Calculated properties

According to DFT-PBEsol, copper monosulfide in #38 has an electrical resistivity due to phonon scattering at room temperature along the least resistive direction of 20.14 uOhm cm, a ρ$_{max}$/ρ$_{min}$ over crystal directions of 10.21, a Ziman resistivity ρ$_{e}$-ph at T = 77 K of 6.21 uOhm cm, a relative temperature coefficient of the electron-phonon resistivity, d(ln ρ)/dT, at room temperature of 0.36 % per K, a Drude scattering time τ at room temperature of 13.2 fs and a DFT-PBEsol intraband plasma frequency of 3.43 eV. In experiments on CuS (P63/mmc), the plasma energy is 4.02 eV (nanostructure, Drude fit).

At the r²SCAN+rVV10 level, anorpiment (arsenic(III) sulfide) shows a formation enthalpy of -0.17 eV per atom. Experiment gives As2S3 (orpiment, P21/c) a formation enthalpy of -0.19216 eV/atom (298 K).

According to DFT (LDA), LiPt$_{2}$ in #227 has an attenuation length at a wavelength of 30.4 nm from time-dependent DFT of 12.2 nm, an attenuation length at a wavelength of 58.4 nm from time-dependent DFT of 8.1 nm, a TDDFT reflectance at 30.4 nm of 1.72 % and a TDDFT reflectance at 58.4 nm of 9.0 %.

According to a thermal average over PBEsol's bands (fitted to HSE06's, with spin-orbit coupling), W$_{2}$B$_{2}$Se$_{5}$S in #156 (carriers: holes) has a hole conductivity effective mass (HSE06 bands) of 0.589 m_e.